[PET-OMat-S (machine-learned potential)] Au5Zn (space group P-62m), uniaxially strained by -0.5% along [0001]: strain energy = 0.123 meV per atom, axial stress under uniaxial loading (tensile positive) = -0.452 GPa
[MACE-MPA-0 (machine-learned potential)] TaPtSi (space group Pnma), +1.5% biaxial strain in the (001) plane, other dimensions held: strain energy = 11.83 meV per atom, direction-averaged in-plane stress σ_ip (positive for tension) = 7.904 GPa
[GAM] HfIr (space group P4/mmm): density of states N(E) averaged over approximately E_F ± 0.2 eV = 0.798 states/eV per atom, ⟨v_F⟩ = 4.708 10⁵ m/s, polycrystalline shear modulus in the Voigt-Reuss-Hill approximation = 74.71 GPa, Young's modulus (Voigt–Reuss–Hill average) = 198.9 GPa, C11 = 279.1 GPa, C12 = 114.2 GPa
[DFT-r2SCAN] La2Co2PbGe3Si2 (space group C2): cell parameter a = 6.228 Å, lattice parameter b = 9.902 Å, lattice parameter c = 6.240 Å, volumetric mass density = 7.573 g/cm^3, mean NN distance = 2.469 Å
[DFT-r2SCAN] CsTlHg2Sb2 (space group P-3m1) (remark: without LO-TO splitting): highest-frequency Γ mode without LO–TO splitting = 128 cm⁻¹
[DFT-PBEsol] Mg5SSeTe3 (space group R3m), uniaxially strained by -1.2% along [1-100]: calculated smallest valence-to-conduction band gap at the same k-point = 1.511 eV
[MACE-MPA-0 (machine-learned potential)] ScHf3C2Se2 (space group P3m1): average volume per atom = 16.0 Å^3/atom
[rVV10] C11H20N2O3 (space group P1): electron effective mass = 3.12 m_0
[optB88-vdW] Mo3InO9 (space group P6mm) (remark: doubtful: it includes the strain energy of another functional's geometry): heat of formation = -2.08 eV/atom
[mBEEF] epsilon-InSe (space group P-6m2), uniaxially strained by +1.2% along [11-20]: calculated band-gap energy = 0.88 eV [observed: unstrained InSe (P-6m2): band gap 1.31 eV (4 K, near-band-edge photoluminescence peak)]
[DFT-PBEsol] LaSeH (space group P-6m2): directional harmonic mean hole mass ⟨1/m_h*⟩⁻¹ = 0.371 m_0, polycrystalline shear modulus in the Voigt-Reuss-Hill approximation = 52.26 GPa, Young's modulus (Voigt–Reuss–Hill average) = 128.4 GPa, C11 = 151.4 GPa, C12 = 51.41 GPa
[r2SCAN-L] Ge2S3Se, 2D sheet, constrained to the Sn2S3Se lattice (remark: doubtful): electron effective mass = 0.39 m_0